Calculated properties

In the lab, unstrained GaN (P63mc) shows a highest zone-centre phonon of 692 cm⁻¹ (300 K, inelastic x-ray scattering). wurtzite gallium(III) nitride ((10-10) plane strained biaxially by +3%) was studied in r2SCAN meta-GGA (remark: without LO-TO splitting), where its highest zone-center phonon frequency equals 650 cm-1.
Within DFT (PBEsol), triclinic magnesium pyrovanadate (biaxially strained by -3% in the (010) plane, cell otherwise fixed) (remark: without LO-TO splitting) is found to have a highest zone-center phonon frequency of 1034 cm-1.
Within DFT (PBEsol), Fr2Cs3RbH6 (Cm) (remark: without LO-TO splitting) is found to have a highest zone-center phonon frequency of 710 cm-1.
CrSbF6 (R-3, No. 148) (in the MoSbF6 lattice) was studied in DFT (PBEsol) (remark: without LO-TO splitting), where its highest zone-center phonon frequency equals 558 cm-1.
Sn2Bi2Te5 (Cm, No. 8) was studied in DFT (PBEsol) (remark: without LO-TO splitting), where its highest zone-center phonon frequency equals 121 cm-1.
Within DFT (PBEsol), NaLi2BiI6 (R3, No. 146) (remark: without LO-TO splitting) is found to have a highest zone-center phonon frequency of 222 cm-1.
LaCuTe (P4/nmm, No. 129) was studied in HSE06 hybrid DFT (remark: without LO-TO splitting), where its highest zone-center phonon frequency equals 142 cm-1.
Within PET-MAD-S 1.6 (machine-learned potential), WCu4 (I4/mmm) (remark: without LO-TO splitting) is found to have a highest zone-center phonon frequency of 240 cm-1.
Within DFT (PBEsol), FeAuF6 (R-3) (+0.8% biaxial strain in the (10-10) plane) (remark: without LO-TO splitting) is found to have a highest zone-center phonon frequency of 503 cm-1.
Within HSE06 hybrid DFT, La2Fe2Al2C (C2/m) (+1.6% biaxial strain in the (001) plane, other dimensions held) (remark: without LO-TO splitting) is found to have a highest zone-center phonon frequency of 802 cm-1.
Within r2SCAN meta-GGA, MgHg4STe4 (Imm2, No. 44) (remark: without LO-TO splitting) is found to have a highest zone-center phonon frequency of 306 cm-1.
SnPb3Se2Te2 (Fmm2) was studied in DFT-LDA (remark: without LO-TO splitting), where its highest zone-center phonon frequency equals 117 cm-1.